{"compound": "FePd₇Cu₄", "space_group": "P-3m1", "method": "r²SCAN", "maximum spin moment within an atomic sphere [μB]": 3.50}
{"compound": "Ti₂IBr₂Cl", "space_group": "Pmn2₁", "method": "r²SCAN+U+rVV10", "maximum spin moment within an atomic sphere [μB]": 1.57, "average spin splitting in the highest 1 eV of occupied states [eV]": 0.001, "avg. spin splitting (CBM to CBM + 1 eV) [eV]": 0.003, "min E(other magnetic orders) − min E(altermagnetic orders) [meV per magnetic atom]": 0.0}
{"compound": "MnRh₆Sn", "space_group": "P4/mmm", "method": "r²SCAN", "maximum spin moment within an atomic sphere [μB]": 3.63}
{"compound": "TaVPd₄", "space_group": "Pmmm", "method": "r²SCAN", "maximum spin moment within an atomic sphere [μB]": 1.71}
{"compound": "Co₃RuAl₄", "space_group": "P4/mmm", "method": "r²SCAN", "maximum spin moment within an atomic sphere [μB]": 0.67}
{"compound": "RaSr₃Mn₄O₁₂", "space_group": "P-6m2", "method": "r²SCAN+U", "maximum spin moment within an atomic sphere [μB]": 2.55, "average spin splitting in the highest 1 eV of occupied states [eV]": 0.009, "avg. spin splitting (CBM to CBM + 1 eV) [eV]": 0.003, "min E(other magnetic orders) − min E(altermagnetic orders) [meV per magnetic atom]": 2.1}
{"compound": "Rb₂CuMgF₆", "space_group": "Pmmm", "method": "r²SCAN+U", "maximum spin moment within an atomic sphere [μB]": 0.82}
{"compound": "Cu3O4", "space_group": "Ibam", "method": "r²SCAN", "maximum spin moment within an atomic sphere [μB]": 0.93, "min E(other magnetic orders) − min E(altermagnetic orders) [meV per magnetic atom]": -66}
{"compound": "Ba₂PbIrO₆", "space_group": "C2/m", "method": "r²SCAN", "maximum spin moment within an atomic sphere [μB]": 1.16}
{"compound": "V₂Sb", "space_group": "I4/mmm", "method": "r²SCAN", "maximum spin moment within an atomic sphere [μB]": 1.80, "min E(other magnetic orders) − min E(altermagnetic orders) [meV per magnetic atom]": -95}
{"compound": "Sr2Co(OH)6", "space_group": "P21/c", "method": "r²SCAN+U", "maximum spin moment within an atomic sphere [μB]": 2.60, "average spin splitting in the highest 1 eV of occupied states [eV]": 0.015, "avg. spin splitting (CBM to CBM + 1 eV) [eV]": 0.018, "min E(other magnetic orders) − min E(altermagnetic orders) [meV per magnetic atom]": 0.2}
{"compound": "ScCo₃Ru₃P₄", "space_group": "P-6m2", "method": "r²SCAN", "maximum spin moment within an atomic sphere [μB]": 0.76}
{"compound": "NiVTe₄", "space_group": "C2/m", "method": "r²SCAN+rVV10", "maximum spin moment within an atomic sphere [μB]": 1.75}
{"compound": "CaFeAl₄", "space_group": "Pmma", "method": "r²SCAN", "maximum spin moment within an atomic sphere [μB]": 1.57}
{"compound": "Ti₃ZnAl", "space_group": "Cmcm", "method": "r²SCAN", "maximum spin moment within an atomic sphere [μB]": 0.83}
{"compound": "ScCo₂Ga", "space_group": "P4/mmm", "method": "r²SCAN", "maximum spin moment within an atomic sphere [μB]": 1.26, "min E(other magnetic orders) − min E(altermagnetic orders) [meV per magnetic atom]": -10}
{"compound": "Mg2NbCo5B2", "space_group": "P4/mbm", "method": "r²SCAN", "maximum spin moment within an atomic sphere [μB]": 0.64, "min E(other magnetic orders) − min E(altermagnetic orders) [meV per magnetic atom]": -0.5}
{"compound": "La₇AgBr₁₂", "space_group": "R-3", "method": "r²SCAN+rVV10", "maximum spin moment within an atomic sphere [μB]": 0.46}
{"compound": "MnSeO4", "space_group": "Pnma", "experiment": "ordered moment = 4.95 μB (β, ZnSO4 type, for Mn, 5 K, neutron diffraction)", "method": "r²SCAN+U", "maximum spin moment within an atomic sphere [μB]": 4.19, "average spin splitting in the highest 1 eV of occupied states [eV]": 0.006, "avg. spin splitting (CBM to CBM + 1 eV) [eV]": 0.030, "min E(other magnetic orders) − min E(altermagnetic orders) [meV per magnetic atom]": 2.2}
{"compound": "iron tetrapolyvanadate (Fe₂V₄O₁₃)", "space_group": "P2₁/c", "method": "r²SCAN+U", "maximum spin moment within an atomic sphere [μB]": 4.00, "min E(other magnetic orders) − min E(altermagnetic orders) [meV per magnetic atom]": -3.5}
{"compound": "Sr₂MnMoO₆", "space_group": "I4/m", "experiment": "Sr2MnMoO6 (P21/c): ordered moment = 4.17 μB (for Mn, 1.8 K, neutron powder diffraction)", "method": "r²SCAN+U", "maximum spin moment within an atomic sphere [μB]": 3.36}
{"compound": "GdCBr", "space_group": "C2/m", "method": "r²SCAN+rVV10", "maximum spin moment within an atomic sphere [μB]": 6.90}
{"compound": "C₄H₁₂Co₂N₂O₈P₂", "space_group": "P-1", "method": "r²SCAN+U+rVV10", "maximum spin moment within an atomic sphere [μB]": 2.50}
{"compound": "Ti₈ZnBi₂", "space_group": "C2/m", "method": "r²SCAN", "maximum spin moment within an atomic sphere [μB]": 0.94}
{"compound": "Cs₂CeGdS₄", "space_group": "P-3m1", "method": "r²SCAN+rVV10", "maximum spin moment within an atomic sphere [μB]": 6.97}
{"compound": "Sr₂YGaCr₂O₇", "space_group": "Ima2", "method": "r²SCAN+U", "maximum spin moment within an atomic sphere [μB]": 2.75, "average spin splitting in the highest 1 eV of occupied states [eV]": 0.009, "avg. spin splitting (CBM to CBM + 1 eV) [eV]": 0.004, "min E(other magnetic orders) − min E(altermagnetic orders) [meV per magnetic atom]": -0.7}
{"compound": "Ti₄CoSn", "space_group": "P4/mcc", "method": "r²SCAN", "maximum spin moment within an atomic sphere [μB]": 0.38, "average spin splitting in the highest 1 eV of occupied states [eV]": 0.047, "avg. spin splitting (CBM to CBM + 1 eV) [eV]": 0.041, "min E(other magnetic orders) − min E(altermagnetic orders) [meV per magnetic atom]": 0.2}
{"compound": "Mn₂Pd₂PtAu₂", "space_group": "C2/m", "method": "r²SCAN", "maximum spin moment within an atomic sphere [μB]": 4.15}
{"compound": "RbKCuF₄", "space_group": "Cmcm", "method": "r²SCAN+U", "maximum spin moment within an atomic sphere [μB]": 0.80}
{"compound": "Sr₃MnSn₂O₉", "space_group": "P-3m1", "method": "r²SCAN+U", "maximum spin moment within an atomic sphere [μB]": 2.60}
{"compound": "NbCrGa", "space_group": "Amm2", "method": "r²SCAN", "maximum spin moment within an atomic sphere [μB]": 2.40, "min E(other magnetic orders) − min E(altermagnetic orders) [meV per magnetic atom]": -104}
{"compound": "V2RhIr", "space_group": "Amm2", "method": "r²SCAN", "maximum spin moment within an atomic sphere [μB]": 0.37, "average spin splitting in the highest 1 eV of occupied states [eV]": 0.016, "avg. spin splitting (CBM to CBM + 1 eV) [eV]": 0.026, "min E(other magnetic orders) − min E(altermagnetic orders) [meV per magnetic atom]": -0.6}